CuPtAsS2 (Cmc21): theory against experiment

Volume: experiment: 17.45 Å³/atom (diffraction) | calculated: r²SCANh 17.37 Å³/atom; PET-OMat-S (machine-learned potential) 17.89 Å³/atom; PET-MAD-S 1.6 (machine-learned potential) 17.61 Å³/atom; PBEsol 17.14 Å³/atom; r²SCAN+rVV10 17.31 Å³/atom; r2SCAN 17.5 Å³/atom; HISS 17.27 Å³/atom; HSE06 17.46 Å³/atom; PBE 17.93 Å³/atom